1. (010) Fe4Co surface (Fmmm), 5.9 Å thick layer: optB88-vdW total magnetic moment per atom 2.42 μB per atom
2. PVS4 (C2/m), 2D form, 2-layer: LDA total magnetic moment per atom 0.00 μB per atom
3. FrCsMn2Br6 (P-6m2): LDA+U (remark: not the ground state) total magnetic moment per atom 1.00 μB per atom
4. NdO2 (C2/m), (010) surface, 4.0 Å film: r2SCAN total magnetic moment per atom 1.00 μB per atom
5. UCu2P2 (P-3m1), (11-20) surface, 7.7 Å film: LDA total magnetic moment per atom 0.40 μB per atom
6. (10-10) NbMoCo4 surface (P-3m1), 8.1 Å thick layer: PBEsol (remark: doubtful) total magnetic moment per atom 0.20 μB per atom
7. Mn2AlZn (P4/mmm): HSE06 total magnetic moment per atom 1.99 μB per atom
8. (100) VNbO4 surface (Cmm2), 6.6 Å thick layer: r2SCAN total magnetic moment per atom 0.33 μB per atom
9. (110) Co2Pd2Ni surface (I4mm), 7.4 Å thick layer: HSE06 total magnetic moment per atom 1.11 μB per atom
10. LiRaFeF6 (P312): r2SCAN total magnetic moment per atom 0.56 μB per atom
11. Fe5Co3Pd2 (C2/m): PBEsol total magnetic moment per atom 1.91 μB per atom
12. GdSi (Pnma), (010) surface, 7.7 Å film: PBEsol total magnetic moment per atom 3.67 μB per atom
13. (111) β-Co surface, 6.0 Å thick layer: r2SCAN total magnetic moment per atom 1.86 μB per atom
14. CoPt (P21/m): PBEsol total magnetic moment per atom 1.15 μB per atom [expt.: CoPt (P4/mmm): saturation moment per atom = 1.2 μB (magnetization)]
15. Rh2Co, (0001) slab, ≈13-Å-thick layer, film plane {111} in the underlying cubic frame, outermost Rh exchanged for Ir: HSE12s total magnetic moment per atom 1.59 μB per atom
16. (001) orthorhombic MnCoGe surface, 3.5 Å thick layer: HSE06 total magnetic moment per atom 1.90 μB per atom